Computed values

With r2SCAN meta-GGA, we obtain for Nb2Si3C3Sn2 (space group P3m1) (remark: doubtful: it includes the strain energy of another functional's geometry) a formation enthalpy of 0.4 eV per atom.
With r2SCAN meta-GGA, we obtain for V3CN2 (space group C2/m) a formation enthalpy of -1.0 eV per atom.
Calculations on Mg4S2SeTe (space group P3m1) with MACE-MPA-0 (machine-learned potential) yield a formation enthalpy of -1.2 eV per atom.
With WC, we obtain for YZn5 (space group P6/mmm) (remark: doubtful: it includes the strain energy of another functional's geometry) a formation enthalpy of -0.4 eV per atom.
Calculations on Fe4CoO5 (space group I4/mmm) with DFT (PBEsol) yield a formation enthalpy of -0.8 eV per atom.
With DFT (PBEsol), we obtain for CuAg2TeS3Br (space group Cm) a formation enthalpy of -0.2 eV per atom.
Calculations on TiTaRu2 (space group P4/mmm) with PET-OMat-S (machine-learned potential) yield a formation enthalpy of -0.5 eV per atom.
With SCAN, we obtain for HfZrTi2O8 (space group C222) (remark: doubtful: it includes the strain energy of another functional's geometry) a formation enthalpy of -3.6 eV per atom.
Calculations on Fe2AlB2 (space group Cmmm) with MACE-MPA-0 (machine-learned potential) yield a formation enthalpy of -0.4 eV per atom.
With rSCAN, we obtain for BeLu2P2S (space group P-6m2) (remark: doubtful: it includes the strain energy of another functional's geometry) a formation enthalpy of -1.2 eV per atom.
Calculations on GaAlAs2 (space group P3m1) with DFT (PBE) yield a formation enthalpy of -0.4 eV per atom.
With DFT (PBE), we obtain for B2 RuTi (space group Pm-3m) a formation enthalpy of -0.8 eV per atom. Experimentally, it has a formation enthalpy of -154 kJ/mol (by calorimetry).
Calculations on fluorite-type PtSn2 (space group Fm-3m) with MS2 yield a formation enthalpy of -0.5 eV per atom.
With PET-MAD-S 1.6 (machine-learned potential), we obtain for Pt4SiHf3 (space group Pm) a formation enthalpy of -1.0 eV per atom.
With DFT-LDA, we obtain for Lu2InGaO6 (space group P-3m1) a formation enthalpy of -2.8 eV per atom.
Calculations on TaSiC2 (space group P3m1) with DFT (PBEsol) yield a formation enthalpy of 0.1 eV per atom.
Calculations on Cd4Te3S (space group Cm) with AM05 (remark: doubtful: it includes the strain energy of another functional's geometry) yield a formation enthalpy of -0.4 eV per atom.
With DFT (PBEsol), we obtain for Lu2GaAlO6 (space group Cm) a formation enthalpy of -3.2 eV per atom.
Calculations on La4Se3S (space group Pm-3m) with DFT (PBE) yield a formation enthalpy of -2.0 eV per atom.
Calculations on Ga2TeSe (space group R3m) with PBE+D3(BJ) yield a formation enthalpy of -0.4 eV per atom.
With PBE+U, we obtain for RbHgMnF6 (space group Imma) a formation enthalpy of -2.5 eV per atom.
With r2SCAN meta-GGA, we obtain for CoAgAl5 (space group Cm) (remark: doubtful: it includes the strain energy of another functional's geometry) a formation enthalpy of -0.1 eV per atom.
With optB88-vdW, we obtain for In2TeSe (space group R3m) a formation enthalpy of -0.4 eV per atom.
Calculations on SbNbF8 (space group C2/m) with DFT-LDA (remark: doubtful: it includes the strain energy of another functional's geometry) yield a formation enthalpy of -2.7 eV per atom.